Computed values

Sc$_2$PSbO$_8$ [Cmmm]; DFT (r2SCAN); effective mass of electrons 0.40 m_e
Ir$_7$Ge$_2$Si$_2$ [P3m1]; r2SCAN+rVV10 (remark: doubtful: it includes the strain energy of another functional's geometry); ΔE$_f$ -0.14 eV atom⁻¹
Ti$_3$Ni$_3$Ge$_2$Si [Imm2]; DFT-PBEsol; hole effective mass (harmonic mean over directions) 1.008 m_e
barium aluminum sulfide (BaAl$_2$S$_4$) [I422]; DFT (r2SCAN); ΔE$_f$ -1.74 eV atom⁻¹
Ga$_4$NAs$_3$ [Cm]; rSCAN; calculated band gap 0.00 eV
C$_3$H$_7$PO$_2$ [P$\bar{1}$], under 4 GPa; HSE06+BSE; E$_b$ (lowest direct exciton) 2.206 eV; first bright exciton energy E$_X$ 3.022 eV; refractive index at λ = 589 nm from the Bethe–Salpeter equation 1.908
Sn2BiTeSe3 [C2]; DFT (r2SCAN); volume 30.8 A^3/atom
Mg$_2$Zn$_2$SeTe$_3$ [P$\bar{4}$m2]; DFT-PBEsol (remark: without LO-TO splitting); highest-frequency Γ mode without LO–TO splitting 309 cm^-1
Mg$_2$Y$_3$ [P4/mmm], under 3 GPa; optPBE-vdW; volume 26.6 A^3/atom
beta-krypton(II) fluoride, under 8 GPa; rVV10 (remark: without LO-TO splitting); highest-frequency Γ mode without LO–TO splitting 532 cm^-1
In$_5$SbS$_9$ [P31m]; rev-vdW-DF2; ΔE$_f$ -0.61 eV atom⁻¹
AgAu$_3$Al$_4$O$_8$ [R$\bar{3}$m]; DFT (r2SCAN); hole effective mass (harmonic mean over directions) 0.413 m_e; Voigt–Reuss–Hill shear modulus 76.64 GPa; modulus of elasticity (Hill average) 202.5 GPa; single-crystal elastic constant C11 325.5 GPa; single-crystal elastic constant C12 99.33 GPa
HfZr$_2$STe$_5$ [Cm], biaxial ε$_∥$ = +0.5%, (001) plane; HSE06+D3(BJ); DOS near E$_F$ (about ±0.2 eV) 0.100 states/eV per atom
Mn$_4$FePtNi$_4$ [P4mm], biaxial ε$_∥$ = +0.8%, (001) plane; hybrid DFT (HSE06); DOS near E$_F$ (about ±0.2 eV) 0.182 states/eV per atom; spin polarization near the Fermi level 28.56 %; highest spin magnetic moment among all atomic sites 4.080 Bohr magnetons; strain energy E$_s$ 0.795 meV atom⁻¹; average in-plane stress (tensile positive) 1.217 GPa
sodium hydroselenide (NaHSe) [P2$_1$/m], +2.25% shear deformation between [001] and [010]; DFT-PBEsol; strain energy E$_s$ 0.149 meV atom⁻¹; tangential stress 0.116 GPa
RhCu$_7$ [Fm$\bar{3}$m]; hybrid DFT (HSE06); volume 12.2 A^3/atom
niobium monoselenide (NbSe) [P$\bar{6}$m2]; DFT (LDA); DOS near E$_F$ (about ±0.2 eV) 0.712 states/eV per atom; ⟨v$_F$⟩ 4.850 10⁵ m/s
InB$_7$P$_6$As$_2$ [P3m1], (0001) in-plane biaxial strain of +1.6%, no out-of-plane cell relaxation; SCAN; calculated band gap 0.00 eV
ScRh5Sb [P4/mmm], on the lattice of ScPd5Sb; hybrid DFT (HSE06); DOS near E$_F$ (about ±0.2 eV) 0.630 states/eV per atom
Ba3Ti2O7 [Imm2]; DFT (r2SCAN) (remark: doubtful); hole effective mass (harmonic mean over directions) 6.163 m_e
LaZnNb$_2$O$_7$Cl [P4/mmm]; DFT (r2SCAN); calculated band gap 2.05 eV
Rh$_2$Pd$_2$SbAs [P4mm], +2% [110] uniaxial strain, lateral dimensions fixed; hybrid DFT (HSE06); calculated band gap 0.00 eV
HfV$_2$N [Cmmm]; PBEsol+SOC; calculated band gap 0.00 eV
CaCu2Al [R-3m]; vdW-DF3-opt2; lowest zone-center optical phonon frequency (negative if imaginary) 122.9 cm^-1
Li3YSb2 [P-3m1]; DFT-PBEsol; volume 20.6 A^3/atom
elemental bismuth-IV, biaxial ε$_∥$ = -0.75%, (010) plane; DFT (LDA); DOS near E$_F$ (about ±0.2 eV) 0.545 states/eV per atom
Ba4Ta2O9 [P63/m], -1.2% uniaxial strain along [1-100]; DFT-PBEsol; volume 17.3 A^3/atom [experiment: unstrained Ba4Ta2O9 (P63/m): volume 17.83 Å³/atom (diffraction)]
UZr$_2$O$_6$ [C2/m]; DFT (r2SCAN); ΔE$_f$ -3.71 eV atom⁻¹
Sc$_2$Pt$_9$Ga [P4/mmm]; MACE-MPA-0 (machine-learned potential); single-crystal elastic constant C44 97.98 GPa; Poisson's ratio (Hill) 0.330; longitudinal wave velocity of the polycrystalline aggregate 4.244 km/s; polycrystalline transverse sound velocity 2.137 km/s; Debye temperature (elastic) 283.5 K
As$_4$Se$_2$S$_3$ [C2/c]; rev-vdW-DF2; volume 25.2 A^3/atom
La$_4$Ir$_3$Zn [Pmm2]; DFT (r2SCAN); d$_{max}$ from La to its first coordination shell 3.409 Å
AgHgInTe$_3$ [Cc]; TM (remark: doubtful: it includes the strain energy of another functional's geometry); ΔE$_f$ -0.12 eV atom⁻¹